Simulation summary

Within PBEsol, a (11-20) slab of KCdBiCl6 (P312) (13.8 Å thick layer) is found to have an electron affinity of 3.62 eV.

A neutral Si interstitial in Pt2PdSi4 (R-3m) (28-atom cell) was studied in SOGGA, where its density of states within about 0.4 eV of the Fermi level equals 0.286 states/eV per atom.

Within LDA, CaPtGeSi2 (I4mm) (remark: doubtful: it includes the strain energy of another functional's geometry) is found to have an energy of formation of -0.67 eV/atom.

Within HSE12s+SOC, a (101) slab of La2SbO2 (I4/mmm) (11.5 Å thick layer) is found to have a calculated band gap of 0.00 eV. Measurements on La2SbO2 (anti-ThCr2Si2 type tetragonal, I4/mmm) find a band gap of 0.17 eV (film, optical absorption).

A (110) slab of CdSnSb2 (I-42d) (9.2 Å thick layer) was studied in PBEsol, where its ionization energy equals 4.59 eV.

A (100) slab of Cs2IrFCl5 (I4mm) (3.6 Å thick layer) was studied in r2SCAN+D3(BJ), where its net moment equals 0.11 μB/atom.

The V_{P}^0 defect in BaRuRhP2 (I-4m2) (25-atom cell, μi = μi(pure element)) was studied in PBEsol, where its defect formation energy equals 3.60 eV.

A (100) slab of U2Co2In (P4/mbm) (14.6 Å thick layer) was studied in LDA, where its work function equals 3.55 eV.

Within PBEsol, the (10-10) surface of SrLa2 (P-3m1) (9.8 Å film) is found to have a work function of 2.90 eV.

AuSnSb (R3) was studied in MACE-MPA-0 (machine-learned potential), where its bulk modulus equals 50 GPa.

The (100) surface of Hg5SeTe4 (I-4) (15.3 Å film) was studied in LDA, where its electron affinity equals 4.58 eV.

The Pb_{As} defect in tetragonal Cu3AsS4 (1 in every 4 substituted) was studied in optB88-vdW, where its density of states within about 0.4 eV of the Fermi level equals 0.367 states/eV per atom.

Within BLYP, a (110) slab of CaRhN (P4/mmm) (5.0 Å thick layer) is found to have a density of states within about 0.2 eV of the Fermi level of 0.375 states/eV per atom.

Within HSEsol, Zr8Ir5RhCo2 (Cm) is found to have a calculated band gap of 0.00 eV.

Within r2SCAN, the Ca_{Zr} defect in K2NiF4-type Ba2ZrO4 (1 in every 5 substituted) is found to have a calculated widest gap near the Fermi level of 3.774 eV and a calculated gap between filled and empty levels of 0.000 eV.

Hf4BN3 (Pm-3m) was studied in TPSS, where its density of states within about 0.4 eV of the Fermi level equals 0.273 states/eV per atom.

The (001) surface of ZrIr2Si (Cmcm) (13.8 Å film) was studied in PBEsol, where its work function equals 4.61 eV.

RuMn3S6 (R-3) was studied in r2SCAN (remark: not the ground state), where its lattice constant a equals 6.044 Å and its lattice constant c equals 16.33 Å.

The Ga_{Sn} defect (site 2 of 3) in MgLa2Sn8 (Cmmm) (1 in every 24 substituted) was studied in SevenNet-0 (machine-learned potential), where its substitution energy equals -0.02 eV.

A (11-20) slab of ZnMoF6 (R-3) (13.0 Å thick layer) was studied in HSE12s, where its net moment equals 0.25 μB/atom.

A (100) slab of Mg2AgAlSe4 (I-42m) (5.9 Å thick layer) was studied in r2SCAN, where its surface energy equals 0.74 J/m2.

Within r2SCAN, Sn3Si2GeN8 (Cm) is found to have a longitudinal speed of sound in a polycrystal of 7.745 km/s, a transverse speed of sound in a polycrystal of 4.328 km/s and an elastic Debye temperature of 645.3 K.

Within PBEsol, Nb4NiPt (P4mm) is found to have a transverse speed of sound in a polycrystal of 2.314 km/s and an elastic Debye temperature of 308.2 K.

A neutral Li interstitial in TiRuSi (Pnma) (24-atom cell, from the pure elements) was studied in PBEsol, where its defect formation energy equals 2.30 eV.

Ti2CuAl3 (P3m1) was studied in LDA, where its density of states within about 0.4 eV of the Fermi level equals 0.726 states/eV per atom.

Within HSE06, ZnCdO2 (Cm) is found to have a volume of 13.9 Å³/atom.

Within r2SCAN+D3(BJ)-ATM, a (010) slab of Ba2IrPdIn4 (Amm2) (9.0 Å thick layer) is found to have a density of states within about 0.2 eV of the Fermi level of 0.494 states/eV per atom.

C substituting for N (next to 2 Al, 1 In, 1 Sc and 2 Y) in YScAlInN4 (Cm) (1 in 16) was studied in r2SCAN, where its lattice constant a equals 10.72 Å, its lattice constant b equals 3.236 Å, its lattice constant c equals 5.585 Å, its mean distance from the doped site to its 6 nearest neighbours equals 2.342 Å and its change in volume per atom equals 1.421 %.

A (11-20) slab of MoRuGe (P-6m2) (4.2 Å thick layer) was studied in r2SCAN, where its work function equals 4.53 eV.

A neutral Pd-on-Ti antisite in Ti6IrPd (Pm-3) (32-atom cell, from the pure elements) was studied in HSE06 (remark: doubtful: it includes the strain energy of another functional's geometry), where its defect formation energy equals -1.24 eV.

The V_{Pd}^0 defect (site 4 of 4) in Mg2TaPd9 (P4/mmm) (24-atom cell, μi = μi(pure element)) was studied in r2SCAN-L (remark: doubtful: it includes the strain energy of another functional's geometry), where its defect formation energy equals 1.63 eV.

Al substituting for Ga (next to 1 Ga, 1 S and 2 Te) in a sheet of Ga3TeSeS (8.33% Al) was studied in HSE06 (remark: doubtful), where its ionization energy equals 5.77 eV.